First-principles data

MoMn2Al5 (I4/mmm), -4.5% strain along [100], no Poisson relaxation
functional: r²SCAN
density of electronic states g(E) within roughly 0.2 eV on either side of the Fermi level: 0.431 states/eV per atom
spin polarisation near the Fermi level: 17.12 %
maximum local spin moment: 2.656 μ_B
energy relative to the unstrained structure: 19.94 meV atom⁻¹
applied uniaxial stress (σ > 0 for tension): -10.50 GPa

Cs2AlInC4O12 (P-1)
functional: SCAN
remark: doubtful
hole effective mass (harmonic mean over directions): 5.144 m_e

CsLiHgTe2 (I-4m2)
functional: r²SCAN
computed smallest direct gap: 1.121 eV

VZrCN (R3m)
functional: SevenNet-l3i5 (machine-learned potential)
atomic volume: 11 A^3/atom

Nb2MoReSe8 (P3m1), -3% biaxial strain in (0001), no Poisson relaxation
functional: rev-vdW-DF2
density of electronic states g(E) within roughly 0.4 eV on either side of the Fermi level: 0.573 states/eV per atom

BaRhBiO6 (P-31c)
functional: PBEsol
atomic volume: 16 A^3/atom

CaCuAsF (P4/nmm)
functional: HSE06
atomic volume: 17 A^3/atom

Ga5Al3TeSe7 (P3m1), ε_biax = -0.75% in the (0001) plane
functional: rev-vdW-DF2
computed band gap Eg: 0.4 eV

Ga4Al4Sb5As3 (P3m1)
functional: PBE0-1/3
computed band gap Eg: 1.4 eV

NbV4Co5 (P4/mmm)
functional: PBEsol
density of electronic states g(E) within roughly 0.2 eV on either side of the Fermi level: 1.154 states/eV per atom

Lu2CrAlO6 (P4/mmm)
functional: PBEsol
remark: not the ground state
electron effective mass: 0.46 m_e

Ca2MnSbO6 (C2/m), applied [001]–[010] shear of +1.2%
functional: HSE06
remark: not the ground state
hole effective mass (harmonic mean over directions): 1.118 m_e
maximum local spin moment: 3.477 μ_B
energy relative to the unstrained structure: 0.470 meV atom⁻¹
τ: 1.062 GPa

Ba3SiSe (Imma)
functional: HSE06
ΔHf: -1.0 eV per atom

K3In2Br5 (I4/mmm)
functional: GW (G₀W₀@r2SCAN)
computed band gap Eg: 3.1 eV

Be2CuGaTe4 (I-42m)
functional: PBEsol
remark: without LO-TO splitting
highest-frequency Γ mode without LO–TO splitting: 470 cm-1

PbCdF4 (P4/mmm), at p = 5 GPa
functional: PBEsol
electron effective mass: 0.45 m_e

C8H12O4 (P-1)
functional: rVV10
unit-cell edge length a: 5.666 Å
unit cell dimension b: 5.958 Å
cell parameter along the c axis: 6.181 Å
crystal density: 1.504 g cm⁻³
average nearest-neighbor distance: 1.129 Å

Al4NP2Sb (Amm2), applied [010]–[001] shear of +3%
functional: r²SCAN
average nearest-neighbor distance: 2.175 Å
d_min(N–first shell): 1.958 Å
longest center-to-vertex distance in the N coordination polyhedron: 2.175 Å

rhombohedral LaFeO3, -2% strain applied along the [11-20] axis
functional: LDA
density of electronic states g(E) within roughly 0.2 eV on either side of the Fermi level: 0.472 states/eV per atom
spin polarisation near the Fermi level: -49.45 %
maximum local spin moment: 3.459 μ_B
lab value: unstrained LaFeO3 (orthorhombic perovskite, Pnma): ordered moment 3.9 μB (for Fe)

CdGeCl4 (C2/m), using the CdGeBr4 cell parameters
functional: evGW0@PBEsol
computed band gap Eg: 4.8 eV

Li8In (I4/mmm)
functional: r²SCAN
R at 589 nm: 81.84 %
n(589 nm): 0.629
optical constant k at λ = 589 nm: 3.347
n(193 nm): 0.470
optical constant k at λ = 193 nm: 1.140

AgZn2GaO4 (Ama2)
functional: SevenNet-0 (machine-learned potential)
atomic volume: 13 A^3/atom

Ga4P2AsSb (P3m1)
functional: GFN1-xTB (tight binding)
GH: 27.67 GPa
aggregate Young's modulus Y (VRH): 72.31 GPa
C11: 99.97 GPa
C12: 49.94 GPa
C13: 32.41 GPa
C33: 132.3 GPa

Cs3NiO2 (P42/mnm)
functional: mBEEF
net magnetic moment μ: 0.2 μB per atom

Hf2Co6C (Fm-3m), ferromagnetic order
functional: HLE17
net magnetic moment μ: 0.2 μB per atom

CrBi3Se6S2 (C2/m)
functional: r2SCAN+rVV10
density of electronic states g(E) within roughly 0.4 eV on either side of the Fermi level: 0.514 states/eV per atom
spin polarisation near the Fermi level: 14.30 %
maximum local spin moment: 2.842 μ_B

LaIrInGa4 (P4/mmm)
functional: r²SCAN
remark: doubtful: it includes the strain energy of another functional's geometry
ΔHf: -0.6 eV per atom

Pt6ZnSb (P4/mmm)
functional: r²SCAN
density of electronic states g(E) within roughly 0.2 eV on either side of the Fermi level: 0.514 states/eV per atom

TaPd2 (Immm)
functional: PBEsol
atomic volume: 15 A^3/atom
lab value: volume 15.36 Å³/atom (diffraction)

NaTaO2 (P6_3/mmc)
functional: PBEsol
lowest zone-center optical phonon frequency (negative if imaginary): 58.18 cm-1
one-third of the trace of the high-frequency dielectric tensor: 7.383
n∞ (orientational average): 2.717

GeSb2Se2Te2 (R-3m)
functional: LDA
atomic volume: 26 A^3/atom

PbZn3S2Se2 (Pmm2)
functional: HSE12s
lowest zone-center optical phonon frequency (negative if imaginary): 11.63 cm-1